| crystal | space group | theory | computed band gap Eg [eV] | measured |
|---|---|---|---|---|
| SrCrO₄ | P2₁/c, monoclinic | HSE06 | 4.28 | band gap 2.44 eV |
| Cs4NpCl7 | C2/m | HSE06 | 3.78 | - |
| Mn2Cl3F | C2/m | HSE06 | 4.94 | - |
| SrAgP | P6̄m2, hexagonal | HSE06 | 0.00 | - |
| NaInO₂ | R3̄m, rhombohedral | GW (G₀W₀@r²SCAN) | 4.23 | band gap 3.9 eV (rhombohedral delafossite, powder, diffuse reflectance spectroscopy) |
| CrTi3S8 | R-3m | HSE06 | 0.00 | - |
| TlLuMnSe3 | Cmcm | HSE06 | 2.43 | - |
| BaCuFeF₇ | Cc, monoclinic | r²SCAN+U | 2.79 | - |